Computed values

[PBEsol] Al1 Ir1 Li1 Ta1 in F-43m: average volume per atom = 14.2 A^3/atom
[r2SCAN] Ir7 Mo1 in Fm-3m: average volume per atom = 14.3 A^3/atom
[r2SCAN] Bi1 Se3 Sr1 in C2/m: average volume per atom = 33.0 A^3/atom
[PBEsol] rhombohedral LaAlO₃: average volume per atom = 10.8 A^3/atom; vs measured: volume 10.85 Å³/atom (diffraction)
[HSE06] Ba1 La1 Pt2 Zn2 in P-3m1: average volume per atom = 24.6 A^3/atom
[r2SCAN+rVV10] Co4 Nb1 Rh1 in F-43m: average volume per atom = 12.3 A^3/atom
[MS0] HgGa4P4Se in R3m: average volume per atom = 21.8 A^3/atom
[r2SCAN+D3(BJ)-ATM] Mg1 Ru4 Zr1 in F-43m: average volume per atom = 15.9 A^3/atom
[HSE06+D3(BJ)] Sr3Bi2O4Te2 in R-3m: average volume per atom = 20.6 A^3/atom
[PBEsol] Ca3 S1 Se2 in P-3m1: average volume per atom = 24.3 A^3/atom
[r2SCAN+rVV10] Ni2 Y1 Zn3 in Cmmm: average volume per atom = 14.9 A^3/atom
[rVV10] C3IN in P21/m, at 3 GPa: average volume per atom = 17.4 A^3/atom
[PET-OMat-S (machine-learned potential)] As1 Cu1 Pt1 S2 in Cmc2₁: average volume per atom = 17.9 A^3/atom; vs measured: volume 17.45 Å³/atom (diffraction)
[MACE-MPA-0 (machine-learned potential)] Ge3Si in R3m, +2% biaxial strain in the (0001) plane: average volume per atom = 23.2 A^3/atom
[PET-OMAD-S (machine-learned potential)] orthorhombic Ag₂Se: average volume per atom = 18.9 A^3/atom; vs measured: volume 19.86 Å³/atom (290 K, diffraction)
[PBEsol] Sc2CuAl3 in Cm: average volume per atom = 17.3 A^3/atom
[WC] B4 P3 Sb1 in P3m1: average volume per atom = 13.3 A^3/atom
[N12-SX] cristobalite-type AlPO₄ in I-4, +0.75% strain applied along the [100] axis: average volume per atom = 16.9 A^3/atom; vs measured: unstrained AlPO4 (P3121): volume 12.86 Å³/atom (diffraction)
[PET-OMAD-S (machine-learned potential)] Ag2 Al3 Pd2 in Imm2: average volume per atom = 15.2 A^3/atom
[PBEsol] F1 H3 Na4 in I4/mmm: average volume per atom = 13.3 A^3/atom
[r2SCAN+D3(BJ)] γ-Ca2SiO4 in Pnma: average volume per atom = 13.5 A^3/atom; vs measured: volume 13.72 Å³/atom (diffraction)
[PBEsol+D3(BJ)] O6 Pb1 Sn2 Sr1 in R3, -0.8% strain applied along the [0001] axis: average volume per atom = 14.6 A^3/atom
[PBEsol] Ag9Cu in P4/mmm: average volume per atom = 16.1 A^3/atom
[PBEsol] In3Ga2As5 in R3m, -1.5% biaxial strain in the (0001) plane: average volume per atom = 25.4 A^3/atom